[HSE06@PBE] LiNbO3-type lithium tantalate: computed E_g^dir = 5.676 eV [experiment: smallest direct gap = 4.9 eV (298 K)]
[HSE06@PBE] RbBe2BO3F2 (R32), on the lattice of CsBe2BO3F2: computed E_g^dir = 7.186 eV [experiment: unstrained RbBe2BO3F2 (R32): optical gap = 8.18 eV (UV absorption edge)]
[DFT-HSE06] WMoO6 (P4212): computed E_g^dir = 1.618 eV
[r²SCAN+D3(BJ)] B2Te5 (I4/m): computed E_g^dir = 1.117 eV
[DFT-HSE06] Ca2AuAs (calcium gold arsenide) (Fm-3m): computed E_g^dir = 0.427 eV
[PBE+D3(BJ)] WS2 (tungsten disulphide) (P6_3/mmc), biaxially strained by +2% in the (0001) plane: computed E_g^dir = 1.577 eV [experiment: unstrained WS2 (P63/mmc): smallest direct gap = 1.97 eV (spectroscopic ellipsometry)]
[PBE0] ordered Sc0.5In0.5N (P3m1): computed E_g^dir = 2.955 eV
[DFT (LDA)] CoAl2O4 (Fd-3m), -2.4% uniaxial strain along [110]: computed E_g^dir = 0.442 eV [experiment: CoAl2O4 (Fd-3m): band gap = 3.9 eV (powder, nanostructure, diffuse reflectance)]
[DFT-HSE06] Pb3ZrHf2O9 (P4/mmm), on the lattice of Ba3ZrHf2O9: computed E_g^dir = 3.494 eV
[DFT-r2SCAN] Cs3LaBr6 (cesium lanthanum bromide) (Fm-3m): computed E_g^dir = 4.736 eV
[DFT (LDA)] GaAlO3 (gallium aluminum oxide) (R3m), -1% axial strain in the [1-100] direction: computed E_g^dir = 1.924 eV [experiment: GaAlO3 (alloy, R-3c): band gap = 6.45 eV (film, XPS energy-loss onset)]
[HSEsol] hexagonal tungsten disilicide: computed E_g^dir = 1.168 eV
[vdW-DF2] ordered GaP0.6As0.4 (R3m), (0001) in-plane biaxial strain of -2.25%, no out-of-plane cell relaxation (remark: doubtful: the gap is so narrow that the bands may be crossed or inverted): computed E_g^dir = 0.119 eV [experiment: GaP0.6As0.4 (alloy, F-43m): smallest direct gap = 2.16 eV (polycrystal, 1e+17 carriers per cm³, 300 K, electroreflectance)]
[rSCAN] ScGaN2 (P4/mmm), on the lattice of ScAlN2: computed E_g^dir = 0.980 eV
[HSE06@PBE] 2H-zinc(II) sulfide, biaxially strained by -1.6% in the (0001) plane: computed E_g^dir = 3.474 eV [experiment: unstrained ZnS (2H, P63mc): band gap = 3.91 eV (2 K, gap at Gamma)]
[PBE0@PBE] Li2HfMoO6 (lithium hafnium molybdenum oxide) (C2): computed E_g^dir = 5.255 eV
[DFT-HSE06] PbBr2 (lead dibromide) (Cmce), biaxially strained by -1% in the (001) plane: computed E_g^dir = 3.453 eV [experiment: unstrained PbBr2 (Pnma): optical gap = 3.93 eV (8 K, two-photon excitation spectroscopy)]
[HSE06@PBE] α-aluminium oxide (R-3c), P = 5 GPa: computed E_g^dir = 8.236 eV [experiment: Al2O3 (sapphire, R-3c) at ambient pressure: band gap = 8.86 eV (perpendicular orientation)]
[DFT-HSE06] Sr2OI2 (Cmmm): computed E_g^dir = 3.657 eV
[DFT-HSE06] YGa2AlO6 (yttrium gallium aluminum oxide) (Cm): computed E_g^dir = 4.782 eV
[HSE06@PBE] BiTaO4 (bismuth tantalate) (Cmc2_1), +1.5% axial strain in the [100] direction: computed E_g^dir = 4.644 eV [experiment: unstrained BiTaO4 (P-1): band gap = 3.06 eV (powder, UV-vis diffuse reflectance)]
[HSEsol] SnHgCO (R3m): computed E_g^dir = 0.228 eV
[HSE06@PBE] Si2N2O (Cmc21): computed E_g^dir = 6.470 eV
[PBE0@PBE] Cd3Se3O10 (P2_1), (010) in-plane biaxial strain of -4.5%, no out-of-plane cell relaxation: computed E_g^dir = 5.855 eV [experiment: unstrained Cd3Se3O10 (P21): band gap = 4.39 eV (298 K, UV-vis diffuse reflectance)]